First-principles data

Q: What does r2SCAN meta-GGA give for zirconium diselenide in P21/c?
A: The average volume per atom is 23.8 A^3/atom.

Q: What does GW (G₀W₀@LDA) give for rubidium telluride in P63/mmc (under 6 GPa)?
A: The computed minimum direct band gap is 3.382 eV.

Task: estimate the GFN1-xTB (tight binding) result for CdPb4Se3Te2 in Cm (remark: without LO-TO splitting).
Answer: highest-frequency Γ mode without LO–TO splitting 182 cm^-1

Q: What does DFT-LDA give for 2H-NbSe2 in P63/mmc (+1% biaxial strain in the (0001) plane)?
A: The density of states within about 0.2 eV of the Fermi energy is 0.931 states/eV per atom.

Task: estimate the DFT (PBEsol) result for sillimanite (Al2SiO5) (biaxial ε∥ = +0.8%, (100) plane).
Answer: average volume per atom 10.5 A^3/atom
As measured, unstrained Al2SiO5 (Pnma) has a volume of 10.35 Å³/atom (diffraction).

Task: estimate the rev-vdW-DF2 result for AlB7As8 in Pmm2.
Answer: ΔEf 0.51 eV per atom

Task: estimate the PET-OMat-S (machine-learned potential) result for ZrHfCo4Si4 in Cmmm (remark: without LO-TO splitting).
Answer: highest-frequency Γ mode without LO–TO splitting 498 cm^-1

Task: estimate the r2SCAN meta-GGA result for delafossite TaAgN2 in R-3m (+2% biaxial strain parallel to (0001), zero out-of-plane strain).
Answer: hole conductivity effective mass (directional harmonic mean) 0.346 mₑ, E_strain 14.37 meV/atom and average of the two in-plane principal stresses (tension taken as positive) 8.510 GPa

Q: What does HSEsol give for α-titanium nitride bromide (biaxial ε∥ = -1.5%, (001) plane)?
A: The computed bandgap is 1.57 eV.

Q: What does DFT (PBE) give for Cd2MgTe3 in P3m1 (remark: doubtful)?
A: The ε(0) is 10.6.

Task: estimate the MACE-MPA-0 (machine-learned potential) result for Co7Mn in Pmm2 (remark: without LO-TO splitting).
Answer: highest-frequency Γ mode without LO–TO splitting 227 cm^-1

Q: What does DFT (PBEsol) give for CrNb3N4 in Imm2 (biaxial ε∥ = -0.5%, (010) plane)?
A: The a-axis lattice constant is 2.875 Å, the b-axis length is 11.18 Å, the lattice parameter c is 4.950 Å, the crystal density is 8.078 g/cm³, the average nearest-neighbour interatomic distance is 2.133 Å and the distance from niobium to the closest atom in its first coordination shell is 2.136 Å.